Calculated properties

According to DFT (PBEsol), rock-salt calcium sulphide has a length of lattice vector a of 5.639 Å, a density ρ of 2.672 g/cm^3 and a ⟨d$_{NN}$⟩ of 2.820 Å. Measurements on it find a = 5.689 Å (powder, X-ray diffraction) and a density of 2.58 g/cm³ (oldhamite, 298 K). At the PET-OMat-S (machine-learned potential) level, Al2AsSb in P-4m2 (+0.75% biaxial strain in the (001) plane) shows a mean atomic volume of 27.0 Å^3/atom. At the PET-OMat-S (machine-learned potential) level, zinc-blende GaAs in F-43m (-2.4% uniaxial strain along [110]) shows a ΔE vs. the undeformed cell of 4.550 meV/atom and a uniaxial stress (tension positive) of -2.565 GPa. At the GLLB-SC level, zinc-blende ZnSe in F-43m (at 0.5 GPa) shows a conduction-band effective mass of 0.12 mₑ. As measured, ZnSe (zincblende, F-43m) at ambient pressure has an electron mass of 0.145 m_e (300 K). According to DFT (PBE), hexagonal magnesium diboride has a mean atomic volume of 9.6 Å^3/atom. Experimentally, it has a volume of 9.68 Å³/atom (diffraction). According to DFT-LDA, zinc-blende BeSe in F-43m (-1.5% uniaxial strain along [111]) has a ΔE vs. the undeformed cell of 2.094 meV/atom and a uniaxial stress (tension positive) of -2.525 GPa. According to RPBE, Sn$_3$WO$_8$ in Immm has an electronic density of states near the Fermi level (within about 0.4 eV) of 0.222 states/eV per atom. At the DFT (PBEsol) level, Al$_2$PAs in R$\bar{3}$m shows a length of lattice vector a of 3.605 Å, a lattice parameter c of 18.12 Å, a density ρ of 3.906 g/cm^3 and a ⟨d$_{NN}$⟩ of 2.547 Å.